Computed values

ZrCoAs (space group F-43m)
functional: DFT-PBE
minimum optical phonon frequency ω_min at the Γ point (imaginary modes negative): 213.2 cm-1

NiRu₃Ge₆ (space group #116)
functional: DFT-PBE
formation energy: -0.22 eV per atom

WPCl (space group P-6m2)
functional: PBE+D3(BJ)
formation energy: -0.01 eV per atom

CeAg2P2 (space group P4/nmm)
functional: revPBE
largest local spin magnetic moment μ_spin: 0.781 Bohr magnetons

wurtzite-derived ZnSiN₂
functional: DFT-PBEsol
a-axis lattice constant: 5.246 Å
cell parameter along the b axis: 6.243 Å
length of lattice vector c: 5.033 Å
density ρ: 4.895 g/cc
mean distance to the closest neighbouring atom: 1.818 Å
minimum first-shell coordination distance d_min of Zn: 2.019 Å
experiment: a = 5.246, b = 6.28, c = 5.022 Å (powder XRD, on the paper's own axes)

La3Sc2N5 (space group C2/m), at 6 GPa
functional: PET-OMAD-S (machine-learned potential)
average volume per atom: 14.6 Å^3/atom

AlGaIn₄Sb₆ (space group #8)
functional: PET-OMat-S+D3(BJ) (machine-learned potential)
minimum optical phonon frequency ω_min at the Γ point (imaginary modes negative): 26.15 cm-1

GaB₃As₃Sb (space group #25)
functional: B3PW91
computed minimum direct band gap: 1.511 eV

La2BiSb3 (space group Aem2), -3% biaxial strain in the (001) plane
functional: DFT-PBEsol
average volume per atom: 28.6 Å^3/atom

Ti₃HfN₄ (space group #123), under biaxial strain of -1.5% in the (100) plane
functional: DFT-PBE
average volume per atom: 10.0 Å^3/atom

In2AsAl2N5 (space group R3m)
functional: DFT-r2SCAN
density of states within about 0.2 eV of the Fermi energy: 0.071 states/eV per atom

MgSnAs2 (space group R3m), -0.75% uniaxial strain along [11-20]
functional: DFT-PBE
average volume per atom: 29.2 Å^3/atom

SnCuNi₂ (space group #40), under biaxial strain of +2.4% in the (001) plane
functional: PET-MAD-S 1.6 (machine-learned potential)
average volume per atom: 13.3 Å^3/atom
experiment: unstrained SnCuNi2 (Fm-3m): volume = 13.05 Å³/atom (diffraction)

B2 CoGa (space group Pm-3m)
functional: DFT-PBEsol
density of states within about 0.2 eV of the Fermi energy: 0.636 states/eV per atom
mean Fermi velocity ⟨v_F⟩: 2.647 10⁵ m/s

La2TiNiO6 (space group Fm-3m)
functional: DFT-r2SCAN
magnetization M: 0.20 Bohr magnetons per atom

GeBi₂Te₄, 2D slab, -0.8% in-plane uniaxial strain perpendicular to the shortest lattice vector
functional: PW91
remark: doubtful: the k-points may have missed a band edge, or a crossing of bands
ionization potential (IP): 5.02 eV

AlB5N6 (space group Amm2)
functional: PBE+D3(BJ)
a-axis lattice constant: 6.652 Å
cell parameter along the b axis: 2.588 Å
length of lattice vector c: 13.75 Å
density ρ: 2.316 g/cc
mean distance to the closest neighbouring atom: 1.474 Å

GaIn₃Se₄ (space group #156), uniaxial strain ∥ [1-100]: +2%
functional: PBE+D3(BJ)
average volume per atom: 28.5 Å^3/atom

m-ZrO₂
functional: DFT-PBE
computed band gap: 3.65 eV
experiment: band gap = 5.5 eV

Ni₂PtCo₂ (space group #166), (0001) plane strained biaxially by +1.6%, remaining dimensions unchanged
functional: DFT-PBEsol
mean distance to the closest neighbouring atom: 2.473 Å
minimum first-shell coordination distance d_min of Pt: 2.612 Å
longest Pt bond length in the first coordination shell: 2.650 Å

Ga₂ZnSe₄ (space group #40), (001) plane strained biaxially by +1%, remaining dimensions unchanged
functional: HSE06@PBE
computed minimum direct band gap: 1.671 eV
experiment: unstrained Ga2ZnSe4 (defective stannite, I-42m): band gap = 2.44 eV (single crystal, 0 K, temperature-dependent optical absorption)

HgSrF₃ (space group #161)
functional: PET-MAD-S 1.6 (machine-learned potential)
formation energy: -2.80 eV per atom

α-cristobalite SiO₂ (space group #92)
functional: GW (G0W0 from PBE)
computed band gap: 8.71 eV
experiment: SiO2 (hexagonal, P3121): band gap = 8.9 eV (direct)

21R-SiC, (0001) plane strained biaxially by +3.6%, remaining dimensions unchanged
functional: PET-OMat-S (machine-learned potential)
strain energy: 44.41 meV per atom
average in-plane stress (tensile positive): 17.32 GPa

Cu2PbSiO6 (space group R3)
functional: DFT-PBEsol
average volume per atom: 10.3 Å^3/atom

β-SiBr₄, P = 0.5 GPa
functional: PBE0@PBE
computed minimum direct band gap: 6.226 eV

Pd6GeSi2 (space group P-6), -1.5% uniaxial strain along [0001]
functional: PET-MAD-S 1.6 (machine-learned potential)
average volume per atom: 14.4 Å^3/atom

Cd5Zn3SSe7 (space group R3m)
functional: DFT-PBEsol
formation energy: -0.58 eV per atom

TiZrPb₂O₆ (space group #123)
functional: DFT-PBE
remark: doubtful: it includes the strain energy of another functional's geometry
formation energy: -2.33 eV per atom

SnGe (space group #186), uniaxial strain ∥ [0001]: +1.2%
functional: DFT-PBEsol
average volume per atom: 28.8 Å^3/atom

galena (PbS), P = 2 GPa
functional: DFT-PBE
computed band gap: 0.38 eV
experiment: PbS (NaCl type, Fm-3m) at ambient pressure: band gap = 0.42 eV (300 K, direct)

TlNiTi (space group #189)
functional: DFT (LDA)
density of states within about 0.2 eV of the Fermi energy: 0.861 states/eV per atom
spin polarization near E_F: 7.49 %
largest local spin magnetic moment μ_spin: 0.115 Bohr magnetons